First-principles data

At the r²SCAN+rVV10 level, perovskite SrTiO3 with 1 Sr replaced by La and 1 Ti by Ga in a supercell of 8 formula units (stress-free P1 structure, one SQS configuration, axes of the pseudocubic cell with a ≤ b ≤ c) (remark: not checked against measurements; its symmetry isn't settled) shows a cell length a of 3.886 Å, a lattice constant b of 3.896 Å, a c of 3.900 Å, a unit-cell volume per formula unit (V/Z) of 59.04 Å³, an average bond angle at the anions bridging octahedra of 170.6 degrees and a maximum lattice angle deviation from 90° of 0.2 degrees.
At the DFT-r2SCAN level, Hf3Te2 [I4/mmm] (remark: without dispersion, so weakly bound layers or chains may lie too far apart) shows an a-axis length of 3.697 Å and a c of 18.788 Å. Experimentally, it has a = 3.684, c = 17.901 Å (cell quoted from ICSD entry 75936).
At the DFT-PBEsol level, perovskite SrTiO3 with 1 Ti replaced by Ga and 1 O by F in a supercell of 8 formula units (unstressed, most stable arrangement identified, Pm space group, pseudo-cubic notation with a ≤ b ≤ c) (remark: not checked against measurements; its symmetry isn't settled) shows a cell length a of 3.869 Å, a lattice constant b of 3.896 Å, a c of 3.915 Å, a unit-cell volume per formula unit (V/Z) of 59.03 Å³ and an average bond angle at the anions bridging octahedra of 170.4 degrees.
According to DFT-PBEsol, orthorhombic Pca2_1 Hf0.5Zr0.5O2:Y (6.25% of cation sites) with compensating vacancies on 1.56% and additional uncompensated vacancies on 3.12% of the O sites (fully relaxed, single Hf15Zr15Y2O61 SQS) (remark: not checked against measurements) has an a-axis lattice parameter of 5.251 Å, a b of 5.047 Å and a lattice parameter c of 5.069 Å.
At the DFT-PBEsol level, halite-type Al0.75Sc0.25N with yttrium replacing 8.33% of the host cations (fully relaxed, single Al32Sc12Y4N48 SQS) (remark: not checked against measurements) shows an a-axis lattice parameter of 4.256 Å.
According to r²SCAN+rVV10, polar orthorhombic (Pca21) Hf0.5Zr0.5O2 with Ca on 3.12% of the cation sites and compensating vacancies on 1.56% of the O sites ((001) film at -1% biaxial strain, one quasi-random Zr16Hf15CaO63 cell) (remark: not checked against measurements) has an a-axis lattice parameter of 5.200 Å, a b of 4.994 Å and a lattice parameter c of 5.117 Å.
According to r²SCAN+rVV10, wurtzite Al0.83Sc0.17N with compensating vacancies on 4.17% of the cation sites and compensating vacancies on 4.17% of the N sites (stress-free, one quasi-random Al38Sc8N46 cell) has an a-axis lattice parameter of 3.202 Å and a lattice parameter c of 4.951 Å.
According to DFT-r2SCAN, wurtzite AlN containing 33.3 at.% yttrium relative to total cations ((0001) film, εxx = εyy = -2%, single SQS cell (Al32Y16N48)) (remark: not checked against measurements) has an a-axis lattice parameter of 3.283 Å and a lattice parameter c of 5.291 Å.
According to DFT-r2SCAN, Al (aluminum) [Fm-3m] (at a fixed hydrostatic pressure of −2 GPa) has an a-axis length of 4.018 Å. Experimentally, Al (fcc, Fm-3m) at ambient pressure has a = 4.05 Å.
According to DFT-PBEsol, polar orthorhombic (Pca21) Hf0.5Zr0.5O2 with Si on 6.25% of the cation sites ((111) film, εxx = εyy = 0%, single SQS cell (Hf15Zr15Si2O64)) (remark: not checked against measurements) has an a-axis lattice parameter of 5.268 Å, a b of 5.022 Å and a lattice parameter c of 5.031 Å.
At the DFT (LDA) level, perovskite SrTiO3 with 2 Sc for Ti and 1 O vacancy in 4 formula units (lowest arrangement found, stress-free, space group Cm, pseudocubic axes a ≤ b ≤ c) (remark: not checked against measurements) shows a cell length a of 3.897 Å, a lattice constant b of 3.936 Å, a c of 3.988 Å, a unit-cell volume per formula unit (V/Z) of 61.15 Å³, an average bond angle at the anions bridging octahedra of 162.6 degrees and a maximum lattice angle deviation from 90° of 1.2 degrees.
According to DFT-r2SCAN, halite-type AlN with chromium replacing 41.7% of the host cations (fully relaxed, single Al28Cr20N48 SQS) (remark: not checked against measurements; an electronic state is unsure) has an a-axis lattice parameter of 4.104 Å.
According to DFT-PBEsol, Ga/Ta co-substituted anatase TiO2 with 3 Ga and 3 Ta on the Ti sublattice per 8 f.u. (single stress-free SQS cell, P1, axes as in undistorted anatase, a ≤ b) (remark: not checked against measurements) has a cell length a of 3.762 Å, a lattice constant b of 3.795 Å, a c of 10.326 Å, a unit-cell volume per formula unit (V/Z) of 36.85 Å³ and a maximum lattice angle deviation from 90° of 0.4 degrees.
According to DFT-r2SCAN, rs-ZnO with 4.17 cation% Na and 4.17 cation% Sc (fully relaxed, single Zn44Na2Sc2O48 SQS) (remark: not checked against measurements) has an a-axis lattice parameter of 4.285 Å.
According to DFT-r2SCAN, hexagonal Pd2As has an a-axis length of 6.662 Å and a c of 3.661 Å. In the lab, Pd2As (P-62m) shows a = 6.65, c = 3.583 Å (X-ray diffraction).
At the DFT-PBEsol level, wurtzite Al0.75Sc0.25N with Mg on 2.08% of the cation sites and Si on 2.08% of the cation sites (stress-free, one quasi-random Al34Sc12SiMgN48 cell) (remark: not checked against measurements) shows an a-axis lattice parameter of 3.225 Å and a lattice parameter c of 5.001 Å.
According to DFT-HSE06, wurtzite Al0.67Sc0.33N with Zn on 8.33% of the cation sites and Ti on 8.33% of the cation sites (stress-free, one quasi-random Al24Sc16Ti4Zn4N48 cell) (remark: not checked against measurements) has an a-axis lattice parameter of 3.305 Å and a lattice parameter c of 4.977 Å.
At the DFT-PBEsol level, NaCl-type Al0.67Sc0.33N with magnesium substituting for 6.25% of the cations and charge-balancing vacancies at 2.08% of the nitrogen positions (fully relaxed, single Al29Sc16Mg3N47 SQS) (remark: not checked against measurements) shows an a-axis lattice parameter of 4.233 Å.
According to DFT-r2SCAN, Ti2CS [P63/mmc] has an a-axis length of 3.203 Å and a c of 11.222 Å. Measurements on it find a = 3.216, c = 11.22 Å (211 MAX phase).
At the r²SCAN+rVV10 level, Sn-substituted perovskite CaTiO3 (1 Sn on Ti sites per 8 formula units) (stress-free, space group P1, pseudocubic axes a ≤ b ≤ c) (remark: not checked against measurements) shows a cell length a of 3.819 Å, a lattice constant b of 3.831 Å, a c of 3.834 Å, a unit-cell volume per formula unit (V/Z) of 56.07 Å³, an average bond angle at the anions bridging octahedra of 153.1 degrees and a maximum lattice angle deviation from 90° of 1.1 degrees.
According to r²SCAN+rVV10, polar Pca2₁ Hf0.5Zr0.5O2 with cation-site fractions of 6.25% Ge and 6.25% Ti (fully relaxed, single Hf14Zr14Ge2Ti2O64 SQS) (remark: not checked against measurements) has an a-axis lattice parameter of 5.273 Å, a b of 4.993 Å and a lattice parameter c of 5.040 Å.
At the DFT-r2SCAN level, Ba-substituted polar orthorhombic HfO2 with Ba on 3.12% of cation sites and 1.56% of the O sites vacant to compensate it ((001) film, εxx = εyy = -2%, single SQS cell (Hf31BaO63)) (remark: not checked against measurements) shows an a-axis lattice parameter of 5.164 Å, a b of 4.932 Å and a lattice parameter c of 5.153 Å.
At the DFT-r2SCAN level, Ca-Sn co-doped wurtzite GaN with 16.7% Ca and 16.7% Sn on the cation sites (fully relaxed, single Ga32Ca8Sn8N48 SQS) (remark: not checked against measurements) shows an a-axis lattice parameter of 3.337 Å and a lattice parameter c of 5.365 Å.
According to DFT (LDA), polar Pca2₁ HfO2 with anion-site N at 6.25% and charge-compensating O vacancies at 3.12% of the O sites (relaxed lattice, Hf32O58N4 simulation cell) (remark: not checked against measurements) has an a-axis lattice parameter of 5.142 Å, a b of 5.002 Å and a lattice parameter c of 5.016 Å.